DFT results

Hf2Se4Te2Zr (space group Cm), external pressure of 8 GPa / rev-vdW-DF2 / volume: 22.7 Å³ per atom
Ga2SnTe (space group I-42d), -1.5% uniaxial strain along [100] / HSE06 / computed band gap: 0.62 eV
Y4Hf3Zr3O18 (space group Cm), at 5 GPa / HSE06 / computed band gap: 4.50 eV
SrPbO3 (space group I4/mcm) / HSE12s / computed smallest direct gap: 1.044 eV / hole mass (harmonic mean over directions): 0.515 m_e [measured: SrPbO3 (Pnma): band gap = 1.76 eV (optical)]